Computed values

When unstrained InGaO3 (P63/mmc) is measured, the volume is 11.42 Å³/atom (diffraction). We ran PET-OMat-S (machine-learned potential) on monoclinic InGaO3 (+0.8% biaxial strain in the (001) plane) and found that its volume is 13.0 Å^3/atom. We ran PBEsol+D3 on lanthanum lutetium oxide (LaLuO3) (space group #167) (at 4 GPa) and found that its volume is 14.0 Å^3/atom. We ran GGA-PBE on Pb2ZrSnO6 (space group Pmm2) and found that its volume is 14.6 Å^3/atom. We ran GGA-PBE on ordered BaZr0.5Ti0.5O3 (space group #123) and found that its volume is 14.1 Å^3/atom. In the lab, RuAl (Pm-3m) shows a volume of 13.39 Å³/atom (diffraction). When B2 RuAl (space group Pm-3m) is calculated with GGA-PBEsol, the volume is 13.4 Å^3/atom. Experiment gives unstrained BPO4 (I-4) a volume of 10.38 Å³/atom (diffraction). When cristobalite-type BPO4 (space group I-4) (-2% biaxial strain in the (001) plane) is calculated with PET-OMat-S (machine-learned potential), the volume is 10.7 Å^3/atom. Experiment gives KCl (Fm-3m) at ambient pressure a volume of 30.94 Å³/atom (diffraction). We ran optB88-vdW on rock-salt KCl (space group Fm-3m) (at 4 GPa) and found that its volume is 26.8 Å^3/atom. When Pd2AuIn (space group #225) is calculated with PET-MAD-S 1.6 (machine-learned potential), the volume is 16.7 Å^3/atom. When ordered PdGe0.5Si0.5 (space group #6) is calculated with GGA-PBE, the volume is 15.3 Å^3/atom. In experiments on AuCrS2 (R3m), the volume is 18.78 Å³/atom (diffraction). When AuCrS2 (space group #164) is calculated with PET-OMat-S (machine-learned potential), the volume is 17.4 Å^3/atom. Experimentally, LiCoO2 (R-3m) has a volume of 8.06 Å³/atom (diffraction). We ran LDA+U on LiCoO2 (space group P4/mmm) (remark: doubtful) and found that its volume is 8.0 Å^3/atom. When SnGeO2 (space group P4/nmm) (+1.6% biaxial strain in the (001) plane) is calculated with rev-vdW-DF2, the volume is 16.4 Å^3/atom. We ran GGA-PBE on Pb2BiTaO6 (space group #225) and found that its volume is 15.9 Å^3/atom. When ordered Hg0.5Zn0.5S0.5Se0.5 (space group #160) is calculated with Stillinger-Weber (force field), the volume is 24.0 Å^3/atom. We ran MACE-MPA-0+D3(BJ) (machine-learned potential) on cadmium zirconate (CdZrO3) (space group #161) (+1% biaxial strain in the (10-10) plane) and found that its volume is 13.4 Å^3/atom. When Pb3S2Se (space group P-3m1) (+0.8% biaxial strain in the (0001) plane) is calculated with PET-MAD-S 1.6 (machine-learned potential), the volume is 27.8 Å^3/atom. We ran PW91 on PtCu (space group #187) and found that its volume is 14.1 Å^3/atom. When MgCu2-type SrAl2 is calculated with r²SCAN, the volume is 23.5 Å^3/atom. We ran DFT-LDA on Mn2AsCl (space group P4mm) (remark: not the ground state) and found that its volume is 16.4 Å^3/atom. We ran PET-OMat-S (machine-learned potential) on ordered Sn0.25Ge0.25Si0.5N (space group #82) and found that its volume is 13.0 Å^3/atom. When Ti2SnO6 (space group #21) is calculated with PBEsol+U, the volume is 21.1 Å^3/atom. When InB3N4 (space group #44) is calculated with PBE+D3(BJ), the volume is 11.4 Å^3/atom. We ran r²SCAN on LiBaF3 (space group Pm-3m) and found that its volume is 12.6 Å^3/atom. We ran r²SCAN on Sr4ZrSn3O12 (space group #47) (at 2 GPa) and found that its volume is 13.5 Å^3/atom. When δ-molybdenum monocarbide is calculated with r²SCAN, the volume is 10.4 Å^3/atom. Measurements on unstrained NaCoZr2F11 (C2/m) find a volume of 13.98 Å³/atom (293 K, diffraction). When NaCoZr2F11 (space group #12) (-1% uniaxial strain along [010]) is calculated with PET-OMat-S (machine-learned potential), the volume is 14.6 Å^3/atom. We ran GGA-PBE on NaBaHfBiO6 (space group #216) (-0.75% uniaxial strain along [110]) and found that its volume is 14.6 Å^3/atom. We ran GGA-PBEsol on SnSi2 (space group #8) and found that its volume is 24.4 Å^3/atom. When ordered Cd0.5Zn0.5S0.75Te0.25 (space group #156) is calculated with GGA-PBE, the volume is 25.3 Å^3/atom. We ran GGA-PBEsol on Ga4Al3PAs6 (space group #160) and found that its volume is 22.4 Å^3/atom. In the lab, unstrained SrFCl (P4/nmm) shows a volume of 19.74 Å³/atom (diffraction). When matlockite-type SrFCl (space group P4/nmm) (-2.4% biaxial strain in the (001) plane) is calculated with GGA-PBE, the volume is 20.2 Å^3/atom. Experiment gives CdGeP2 (I-42d) a volume of 22.15 Å³/atom (diffraction). When chalcopyrite cadmium germanium phosphide (space group #122) is calculated with GGA-PBEsol, the volume is 22.2 Å^3/atom.